DFT results

1. tetragonal Nb5AlSn2 (I4/mcm, no. 140): DFT-r2SCAN E_form -0.29 eV/atom
2. monoclinic CaV3O8 (C2/m, no. 12), start: r²SCAN: spin-polarised G₀W₀@r²SCAN lowest empty d level relative to the conduction band minimum (G0W0 on top of r²SCAN) 0.00 eV
3. monoclinic ordered Hf0.5Zr0.5S3 (Pm, no. 6): r²SCAN+rVV10 electron density-of-states effective mass 1.46 m_e, m*_DOS,h 2.19 m_e, minimum interband spacing to the next-higher band over near-edge electron states 0.56 eV, effective electron mass mn* in the direction of lowest mass 0.33 m_e, electron effective mass in the heaviest direction 14.52 m_e, energy separation between the CBM and the opposite-spin conduction band edge 0.00 eV
4. monoclinic Cu2CdSnSe3S (Cm, no. 8): r²SCAN+rVV10 incompressibility 66 GPa
5. Ga3AlSb4 (P-43m): DFT-r2SCAN BTE-calculated LTC along the a axis at room temperature using r2SCAN 40.69 W m⁻¹ K⁻¹, component of the lattice thermal conductivity tensor along b at room temperature (DFT-r2SCAN, BTE) 40.69 W m⁻¹ K⁻¹, r2SCAN BTE lattice thermal conductivity along c at room temperature 40.69 W m⁻¹ K⁻¹, MFP below which phonons contribute 50% of κ_lat at room temperature (r²SCAN, BTE) 1015.8 nm, isotopically pure average lattice thermal conductivity at room temperature (r2SCAN, BTE) 41.58 W m⁻¹ K⁻¹, four-phonon contribution to the total scattering rate of heat-carrying phonons at room temperature (BTE, r2SCAN) 19.9 %
6. triclinic Ag3Cu3P2S8 (P1, no. 1): r²SCANh static dielectric constant κ 8.7
7. Fe2SiS4 (Pnma): DFT-r2SCAN atomic volume 18.2 Å³ per atom [observed: volume = 18.54 Å³/atom (diffraction)]
8. orthorhombic NdInO3 (Pnma, no. 62): PBEsol, with HSE06's band energies acoustic-phonon resistivity share ρac/ρ for electrons (nearest 5%) 0.00 %, electron transport relaxation time τe 20 fs, best-axis electron mobility from a full-matrix-element calculation 100 cm² V⁻¹ s⁻¹, abs(S) at ne = 10¹⁸ cm⁻³ (same model) 320 μV K⁻¹, HSE06 electron DOS effective mass 0.39 m_e, electron mobility weighted by the density-of-states effective mass to the power 3/2 22 cm² V⁻¹ s⁻¹
9. triclinic Cs2Fe2ZrMo6O24 (P-1, no. 2): r²SCAN+U (remark: without LO-TO splitting) maximum zone-center phonon frequency (no LO-TO splitting) 982 cm^-1
10. orthorhombic MgTi4N5 (Immm, no. 71): DFT-r2SCAN computed energy gap 0.00 eV
11. triclinic Mg4CoNi2C5 (P-1, no. 2): r²SCAN+rVV10 shear modulus 39 GPa, Young modulus 102 GPa
12. Sb2Te2S (R-3m), temperature: 300, mass of: S, mass: 79.0: Boltzmann equation in r²SCAN+rVV10, with S's mass set to 79 wave-like tunneling fraction of the lattice thermal conductivity at room temperature from the Boltzmann transport equation in r2SCAN with the mass of one element altered 15.00 %, four-phonon scattering fraction for heat-carrying modes at room temperature from the Boltzmann transport equation with r2SCAN and an altered atomic mass for one element 12.0 %, phonon MFP at 50% κL accumulation at room temperature from the r2SCAN BTE with the atomic mass of one element modified 23.5 nm, r2SCAN phonon thermal conductivity in the a direction at room temperature from Boltzmann transport theory with one element's mass artificially altered 1.85 W m⁻¹ K⁻¹, κL along b at room temperature (r2SCAN, phonon BTE, modified mass for one element) 1.85 W m⁻¹ K⁻¹, lattice thermal conductivity along the c axis at room temperature (BTE, r2SCAN, one element's mass modified) 0.47 W m⁻¹ K⁻¹